Computed values

Within PBEsol, CuZnSTe (R3m) is found to have an average volume per atom of 21.6 Å^3/atom.

ordered InAs₀.₅Sb₀.₅ (P3m1, trigonal) was studied in PET-OMAD-S (machine-learned potential), where its average volume per atom equals 31.4 Å^3/atom.

SnGeSb₂Se₅ (Cm, monoclinic) was studied in MACE-MPA-0 (machine-learned potential), where its average volume per atom equals 28.9 Å^3/atom.

ordered Sc₀.₅Ga₀.₅N (P3m1, trigonal) was studied in MACE-MPA-0+D3(BJ) (machine-learned potential), where its average volume per atom equals 12.7 Å^3/atom.

Within PBE, the tin oxide SnO₂ (P3₁21, trigonal) is found to have an average volume per atom of 18.5 Å^3/atom. As measured, SnO2 (P42/mnm) has a volume of 11.92 Å³/atom (diffraction).

Within PBE, zincblende AlP (F4̄3m, cubic) is found to have an average volume per atom of 20.9 Å^3/atom.

Within PBE+D3(BJ), ScNbN₂Br₂ (Pmm2, orthorhombic) is found to have an average volume per atom of 19.9 Å^3/atom.

Within PBE, the lanthanum copper indium oxide LaCu₂InO₄ (C2/m, monoclinic) is found to have an average volume per atom of 16.4 Å^3/atom.

Within EAM (force field), TiAl (P-6m2) is found to have an average volume per atom of 16.6 Å^3/atom.

Si2N2O (Cmc21) was studied in MACE-MPA-0+D3(BJ) (machine-learned potential), where its average volume per atom equals 11.9 Å^3/atom. As measured, it has a volume of 11.76 Å³/atom (diffraction).

Within PET-OMat-S (machine-learned potential), Na₃SbSe₂S₂ (Fmm2, orthorhombic) is found to have an average volume per atom of 25.8 Å^3/atom.

ZrSn₂GeO₈ (I4̄, tetragonal) was studied in PBEsol, where its average volume per atom equals 10.9 Å^3/atom.

ordered In₀.₂Ga₀.₈As₀.₆Sb₀.₄ (Cm, monoclinic) was studied in PBEsol, where its average volume per atom equals 26.1 Å^3/atom.

BiSb₅Se₃Te₆ (Cm, monoclinic) was studied in PET-OMAD-S+D3(BJ) (machine-learned potential), where its average volume per atom equals 28.3 Å^3/atom.

ordered AgAl₀.₇₅Ga₀.₂₅OSe (R3m, rhombohedral) was studied in PBE+D3(BJ), where its average volume per atom equals 16.8 Å^3/atom.

Ta₂W₂CN₃ (Fmm2, orthorhombic) was studied in MACE-MPA-0 (machine-learned potential), where its average volume per atom equals 10.4 Å^3/atom.